Simulation summary

Cs6OBr4 (space group R-3c)
functional: MACE-MPA-0 (machine-learned potential)
volume: 45.4 Å^3/atom

MgHfO3 (space group I4/mcm)
functional: DFT (PBE)
volume: 12.4 Å^3/atom

SrAl2SnO6 (space group P4/mmm)
functional: rigid-ion Morse (force field)
volume: 10.4 Å^3/atom

ordered Si₀.₅Ge₀.₅ (space group #156)
functional: DFT (PBEsol)
volume: 21.5 Å^3/atom

kalsilite (KAlSiO4) (space group P63), -2% biaxial strain in the (11-20) plane
functional: DFT (PBEsol)
volume: 14.1 Å^3/atom
measured: unstrained KAlSiO4 (P63): volume = 14.35 Å³/atom (diffraction)

Pb₂S₂SnTe (space group #71), -4.5% biaxial strain in the (001) plane
functional: PET-OMat-S (machine-learned potential)
volume: 27.4 Å^3/atom

ordered Zr₀.₂₅Ti₀.₇₅O₂ (space group #21), +0.8% biaxial strain in the (010) plane
functional: rigid-ion Morse (force field)
volume: 12.2 Å^3/atom

AlBNP (space group #187), +1.5% biaxial strain in the (0001) plane
functional: PBE+D3(BJ)
volume: 14.4 Å^3/atom